Simulation summary

compound	space group	theory	remark	formation enthalpy [eV atom⁻¹]	observed
SnCuO2	P4mm, No. 99	r2SCAN+D3(BJ)	-	-0.90	-
PdNiGeSi	Pmc2_1, No. 26	DFT (PBE)	-	-0.41	-
SnPbGe2Si16	Pm, No. 6	DFT (PBE)	-	0.12	-
PtTe2	P-3m1	WC	doubtful: it includes the strain energy of another functional's geometry	-0.36	formation enthalpy -81 kJ/mol (powder, 298.15 K, calorimetry)
MgHgO2	P3m1, No. 156	MACE-MPA-0+D3(BJ) (machine-learned potential)	-	-1.54	-
GeWO5	Pmma, No. 51	rVV10	doubtful: it includes the strain energy of another functional's geometry	-1.80	-
KNaLi2Te2	Pmma	DFT (PBEsol)	-	-1.01	-
SiGe	P3m1, No. 156	DFT (PBE)	-	0.03	-